First-principles data

Task: estimate the r²SCAN result for the brownmillerite Sr<sub>2</sub>In<sub>2</sub>O<sub>5</sub> (0 1 0) surface (Ima2).
Answer: ionization energy 5.71 eV

Task: estimate the r²SCAN result for Ac1 Ag1 As2 Mg1 (P3m1).
Answer: G 36 GPa and tensile modulus 91 GPa

Task: estimate the r²SCAN result for Cu12 K3 Rb1 Se8 (R-3m).
Answer: volume per atom 24.3 A^3/atom

Q: What does r²SCAN give for a neutral N vacancy defect (Vac<sub>N</sub>) in Hf29 N18 O32 Ti1 (Cm) (nitrogen chemical potential at its upper limit)?
A: The ΔE<sub>f</sub> is 4.38 eV.

Task: estimate the r²SCAN+rVV10 result for ordered GeSe<sub>0.25</sub>S<sub>0.75</sub> (P-1).
Answer: crystallographic density D<sub>x</sub> 4.44 g cm⁻³, energy above the convex hull of competing phases 27 meV per atom and atomisation energy per atom 3.78 eV/atom

Q: What does r²SCAN+rVV10 give for the Al2 Ga1 Hg2 In1 S8 (1 0 0) surface (P-4) (remark: about 0.7 eV less on a face of like energy)?
A: The semilocal ionisation potential IP = E<sub>vac</sub> − E<sub>V</sub> is 7.20 eV and the electron affinity (semilocal DFT) is 4.81 eV.

Q: What does r²SCANh give for O24 P6 Pd1 Ta2 Ti1 (R3)?
A: The formation energy per atom is -2.49 eV/atom.

Q: What does r²SCAN give for Hf2 Sn1 (I4/mmm)?
A: The crystallographic density D<sub>x</sub> is 12.15 g cm⁻³, the atomisation energy per atom is 5.66 eV/atom and the total density of states (TDOS) at E<sub>F</sub> is 0.372 per eV per atom.

Task: estimate the r²SCAN result for the Al2 Cu1 Rh1 (2 2 1) surface (Cmme).
Answer: work function φ 4.37 eV

Q: What does HSE give for Ge2SeS (Pmn21)?
A: The calculated electronic band gap is 1.51 eV.
Experimentally, Ge2SeS (alloy, Pnma) has a band gap of 1.28 eV (optical absorption).

Task: estimate the the study of adsorption in HSE06+D4 (starting from r²SCAN's structures) result for the (110) surface of Y2C3 (I-43d).
Answer: adsorption energy ΔE_O calculated with HSE06+D4 -2.98 eV

Q: What does r²SCAN give for LiNbO3-type zinc metatitanate (R3c)?
A: The crystallographic density D<sub>x</sub> is 5.22 g cm⁻³, the energy above the convex hull of competing phases is 35 meV per atom and the atomisation energy per atom is 5.56 eV/atom.
In the lab, ZnTiO3 (R-3) shows a density of 5.12 g/cm³ (298 K).